Y11ScIn12S36 (Pm, no. 6) was studied in HSE06+D3, where its V/N equals 25.9 Å^3/atom.
RbAgO (I4/mmm) was studied in hybrid DFT (HSE06), where its V/N equals 25.0 Å^3/atom. As measured, it has a volume of 23.74 Å³/atom (diffraction).
Within DFT (r2SCAN), C15 LaRu2 (Fd-3m, no. 227) is found to have a V/N of 18.9 Å^3/atom. Experiment gives it a volume of 19.49 Å³/atom (diffraction).
Within DFT (r2SCAN), Ca5Al2Si3O14 (P1, no. 1) is found to have a V/N of 13.5 Å^3/atom.